ordered Hf0.5Ti0.5O2 (space group I-4m2) by PBEsol => cell length a 3.878 angstrom, c lattice constant 10.03 angstrom, calculated density 6.396 g cm⁻³, mean nearest-neighbour (NN) spacing 1.978 angstrom, shortest O nearest-neighbour distance 1.968 angstrom, d_max from O to its first coordination shell 2.133 angstrom [observed: Hf0.5Ti0.5O2 (Pbcn): density 7.21 g/cm³]
CdF2, 2D form by LDA => ionization energy 9.0 eV
ordered Ge1.5Si1.5N4 (space group P-6), under biaxial strain of -2% in the (0001) plane by PBE+D3 => cell volume per atom 11 Å3/atom
ScGaAl2N4 (space group Pm), under biaxial strain of -1.6% in the (001) plane by LDA (remark: doubtful) => hole eff. mass (directional harmonic avg.) 1.361 m_0
LuNbO2Se2 (space group P-4m2) by MACE-MPA-0 (machine-learned potential) (remark: without LO-TO splitting) => ω_max(Γ) 452 1/cm
3R-WS2 (space group R3m) by rev-vdW-DF2 => cell volume per atom 18 Å3/atom [observed: volume 17.74 Å³/atom (diffraction)]
MgReSbBi (space group I4/mmm), 1 GPa by PBEsol => cell volume per atom 22 Å3/atom
WTiS2Se2 (space group P3m1) by rev-vdW-DF2 => cell volume per atom 20 Å3/atom